the study of a defect in DD-RSH-CAM (on r²SCAN's structures) gives the Vac_{N} defect in Sn8Mg16Ge8AsN31 (P1) an EC − ED (DD-RSH-CAM) of 0.58 eV, an EA − E_VBM of the defect (DD-RSH-CAM) of 2.67 eV and a depth of the deepest CTL from the closest band edge (DD-RSH-CAM functional) of 0.58 eV. r2SCAN meta-GGA gives MoZrN2 (Pnma) an elastic shear modulus of 161 GPa and an E-modulus of 407 GPa. r²SCAN+rVV10 gives Ga3InSe5 (C2) a mean atomic volume of 26.2 A^3/atom. r2SCAN meta-GGA predicts that a (0 0 1)-oriented surface of Al2MgO4 (I41/amd) has an ionisation energy of 5.56 eV. r²SCAN+D4 gives V2W2MoO14 (P1) a heat of formation of -2.30 eV per atom. HSE06 hybrid DFT predicts that Cr4K2O13 (P21/c) has a calculated band gap Eg of 3.31 eV. r²SCAN+rVV10 gives mikasaite (Fe2S3O12) a mean atomic volume of 12.7 A^3/atom. As measured, it has a volume of 12.77 Å³/atom (diffraction). r²SCAN+rVV10 predicts that a (1 0 3)-oriented surface of PaSr2N3 (Fddd) has a surface energy σ of 0.91 J/m^2. r²SCAN+rVV10 predicts that Bi5LaO9 (Cm) has a heat of formation of -1.70 eV per atom. r2SCAN meta-GGA predicts that MgHfPtZn (F-43m) has a heat of formation of -0.68 eV per atom. r2SCAN meta-GGA gives Zr8In (I4/mmm) an elastic shear modulus of 41 GPa and an E-modulus of 107 GPa. HSE06 hybrid DFT predicts that NaPO3 (C2/c) has a calculated direct band gap of 7.06 eV. r²SCAN+U gives Mn3Ni11O16 (C2/m) a heat of formation of -1.42 eV per atom. r2SCAN meta-GGA gives Nb5Si3B (P63/mcm) an elastic shear modulus of 136 GPa and an E-modulus of 337 GPa. r2SCAN meta-GGA gives Ir6O (P-3m1) an elastic shear modulus of 76 GPa and an E-modulus of 211 GPa. r²SCAN+rVV10 gives KBiWMoO8 (I-4) a calculated direct band gap of 3.74 eV. r2SCAN meta-GGA gives Zr6Sc3C8 (R3) an elastic shear modulus of 134 GPa and an E-modulus of 319 GPa. r2SCAN meta-GGA predicts that Ta3C2As2 (P-3m1) has a magnetic moment of 0.00 μ_B/atom. r2SCAN meta-GGA gives Ru6Ca4O19 (I23) a magnetic moment of 0.00 μ_B/atom. r2SCAN meta-GGA predicts that Cu3Mg2Si (P63/mmc) has a heat of formation of -0.24 eV per atom. r²SCAN+rVV10 predicts that Nb4CsSi4Sb4 (Cmmm) has an elastic shear modulus of 24 GPa and an E-modulus of 62 GPa. r2SCAN meta-GGA predicts that Sc2Se2S (Fddd) has a D_calc of 4.00 g/cm^3, a decomposition energy (negative if stable) of 5 meV/atom and an atomisation energy per atom of 5.25 eV per atom. r²SCAN+rVV10 gives Ir2SnTe2Se (P21) a heat of formation of -0.43 eV per atom. r2SCAN meta-GGA predicts that Zn3Ga2N4 (P63mc) has a mean atomic volume of 11.5 A^3/atom.